Crystal  Space group  System  Theory  Theoretical band gap [eV]  measured
ScAlN2  P3m1  -  GW (G₀W₀@PBE)  4.3  -
indium mononitride  -  -  TPSS  0.0  band gap 0.7 eV (approximate)
cubic strontium difluoride  Fm-3m  -  GW (G₀W₀@PBE)  10.2  -
B₂NP  P-4m2  -  GFN1-xTB (tight binding)  2.8  -
cubic tripotassium bismuthide  -  P = 0.5 GPa  HSE06@PBE  0.9  -
rutile GeO2  P42/mnm  -3.6% biaxial strain in the (001) plane  GW (G₀W₀@PBE)  4.2  unstrained GeO2 (rutile, P42/mnm): band gap 4.68 eV (10 K, optical absorption)
Ca₃SiN  Pm-3m  -  GGA-PBEsol  0.0  -
ZnHgSe2  P3m1  -  HSE06+D3(BJ)  0.8  -
cubic cesium cadmium tribromide  -  -  PBE0@PBE  2.5  CsCdBr3 (P63/mmc): optical gap 4.1 eV (experimental value quoted from earlier work)
Sr₄SeO₃  Pm-3m  -  LDA  2.6  -
TiMo3  Cmmm  -  LDA  0.0  -
lithium niobite (LiNbO₂)  -  +1.5% isotropic strain within the (0001) plane  HSE06@PBE  2.3  -
NaLi₃Cl₄  Pm-3m  -  HSE  7.4  -
tetragonal magnesium dihydride  -  P = 7.5 GPa  rev-vdW-DF2  3.9  -
Ga₂SeS  R3m  -  PBEsol+D3(BJ)  0.9  -
indium monophosphide  -  P = 2 GPa  GGA-PBE  0.6  InP (zincblende, F-43m) at ambient pressure: band gap 1.34 eV (300 K)
TiAlRu₂  P4/mmm  -  r²SCAN  0.0  -
sinoite (disilicon dinitride oxide)  -  -  GW (G₀W₀@PBE)  7.1  -
HfWNbC₃  P3m1  -  GGA-PBEsol  0.0  -
bcc elemental tantalum  -  -  PBE+SOC  0.0  band gap 0 eV (a metal, no gap)
In₄P₃As  P-43m  -  PBE0  1.7  -
TiCd  P4/nmm  +3% biaxial strain in the (001) plane, other dimensions held  r²SCAN  0.0  -
CsCl-type LiAg  -  -  LAK  0.0  -
AuCd  P6₃/mmc  -  r²SCAN  0.0  -
sphalerite (zinc(II) sulfide)  -  uniaxially strained by -1% along [111]  GGA-PBEsol  2.1  unstrained ZnS (sphalerite, F-43m): band gap 3.6 eV
Na₂LiSb  P6₃mc  -  mBJ  1.9  -
BaV₂H₂  P-3m1  -  LAK  0.0  -
vacancy-ordered double perovskite cesium hexaiodotellurate(IV)  -  P = 1 GPa  HSEsol  1.8  Cs2TeI6 (Fm-3m) at ambient pressure: optical gap 1.59 eV (approximate, UV-visible diffuse reflectance)
rocksalt potassium fluoride  -  +1.5% isotropic strain within the (001) plane  PBE0@PBE  9.0  unstrained KF (rocksalt, Fm-3m): band gap 10.7 eV
silver bismuth sulphide  R-3m  using the KBiS₂ cell parameters  GGA-PBEsol  0.8  unstrained AgBiS2 (alloy, Fm-3m): band gap 0.98 eV (295 K, UV-Vis-NIR absorption)
zincblende aluminum monophosphide  F-43m  -  GW (G₀W₀@PBEsol)  2.4  band gap 2.42 eV (cubic)
wurtzite boron monophosphide  -  +1% isotropic strain within the (0001) plane  GGA-PBEsol  1.0  unstrained BP (F-43m): band gap 2.0 eV (298 K)